Calculated properties

Calculations on As5 Ga6 Sb1 (R3, rhombohedral) with DFT-PBEsol yield an a of 7.001 angstrom and a lattice constant c of 19.99 angstrom. With DFT-PBE, we obtain for a P_N center in δ′-NbN (P6_3/mmc, hexagonal) (25% P substitution) an a of 3.053 angstrom, a lattice constant c of 5.928 angstrom, an average nearest-neighbor distance at the 6-coordinate dopant site of 2.534 angstrom and a relative change in volume per atom of 11.60 %. With DFT-r2SCAN, we obtain for Al4P3As (Amm2) an a of 3.908 angstrom, a lattice parameter b of 7.817 angstrom and a lattice constant c of 11.05 angstrom. Calculations on Cs2SnI6 double perovskite with DFT-r2SCAN yield an a of 11.84 angstrom. Experiment gives it a = 11.653 Å (powder, diffraction).